Simulation summary

Task: estimate the DFT (PBE) result for the titanium niobium molybdenum carbide Ti$_{2}$NbMoC$_{4}$ (P2/m, #10).
Answer: cell volume per atom 10.5 Å³ per atom

Q: What does DFT (PBE) give for Ag3Sn (P-6m2) (remark: doubtful)?
A: The average DOS within approximately ±0.2 eV of the Fermi level is 0.301 states/eV per atom and the average electron speed at the Fermi level is 10.92 10⁵ m/s.

Q: What does MACE-MPA-0 (machine-learned potential) give for SnSrTi2O6 (P4mm) (remark: doubtful: it relaxed to a cell whose proportions differ from the given one's by over 8%; without LO-TO splitting)?
A: The maximum zone-center phonon frequency (no LO-TO splitting) is 851 cm^-1.

In the lab, Co2Si (Pnma) shows a = 4.906, b = 3.729, c = 7.09 Å (powder, Guinier X-ray diffraction, on the paper's own axes). In the lab, Co2Si (α (orthorhombic), Pnma) shows a density of 7.42 g/cm³.
Task: estimate the DFT (PBE) result for the cobalt silicide Co$_{2}$Si (Pnma, #62) (spins ferromagnetic).
Answer: lattice constant a 4.878 angstrom, unit-cell parameter b 3.711 angstrom, unit cell dimension c 7.037 angstrom, mass density 7.609 g/cm³ and mean nearest-neighbour (NN) spacing 2.304 angstrom

Q: What does optB88-vdW give for hexagonal TaB$_{2}$?
A: The average DOS within approximately ±0.2 eV of the Fermi level is 0.354 states/eV per atom and the average electron speed at the Fermi level is 8.471 10⁵ m/s.

Q: What does PBE+U give for Sr5Cr2VO10 (I4mm)?
A: The heat of formation is -2.71 eV atom⁻¹.

Task: estimate the PBE+D3(BJ) result for 1T-SnSe$_{2}$ (P-3m1, #164).
Answer: elastic stiffness c33 31.18 GPa, elastic stiffness c44 10.86 GPa and Voigt-Reuss-Hill Poisson ratio ν$_{VRH}$ 0.260

Q: What does HSE06@PBE give for the barium hafnium zirconium sulfide Ba$_{4}$Hf$_{3}$ZrS$_{12}$ (P-1, #2) (-1% uniaxial strain along [001])?
A: The calculated E$_{gap}$ is 2.16 eV.

Task: estimate the DFT (PBEsol) result for PbPd2O3 (Cmmm).
Answer: cell volume per atom 14.6 Å³ per atom

Task: estimate the PBE0 result for α-samarium metaborate.
Answer: net spin moment 0.50 μ_B/atom

Q: What does DFT (PBEsol) give for a two-dimensional structure of As$_{2}$S$_{3}$ (+2% uniaxial strain in its plane, at right angles to a shortest lattice vector)?
A: The E$_{strained}$ − E$_{unstrained}$ is 0.314 meV atom⁻¹ and the in-plane uniaxial stress (+ tensile, − compressive) is 0.115 N/m.

Q: What does DFT (r2SCAN) give for the tin silicide SnSi$_{9}$ (I-4m2, #119)?
A: The calculated minimum vertical band gap is 0.448 eV.

Q: What does DFT (r2SCAN) give for Li$_{3}$SbO$_{4}$ (I4/mmm, #139)?
A: The orientationally averaged electronic relative permittivity ε$_{r}$,∞ is 3.760, the polarization-averaged long-wavelength refractive index is 1.939 and the birefringence Δn (n$_{e}$ − n$_{o}$) is -0.028.

Q: What does DFT (PBE) give for the titanium vanadium tungsten silicide Ti$_{2}$VWSi$_{8}$ (C222, #21) (-2% biaxial strain in the (001) plane)?
A: The cell volume per atom is 13.3 Å³ per atom.

Q: What does DFT (PBEsol) give for the Ag-Au-Cu-Bi compound AgAuCuBi (P3m1, #156)?
A: The cell volume per atom is 19.1 Å³ per atom.

Task: estimate the DFT (PBEsol) result for Ba2SrIrO6 (Fm-3m) (remark: not the ground state; doubtful).
Answer: net spin moment 0.00 μ_B/atom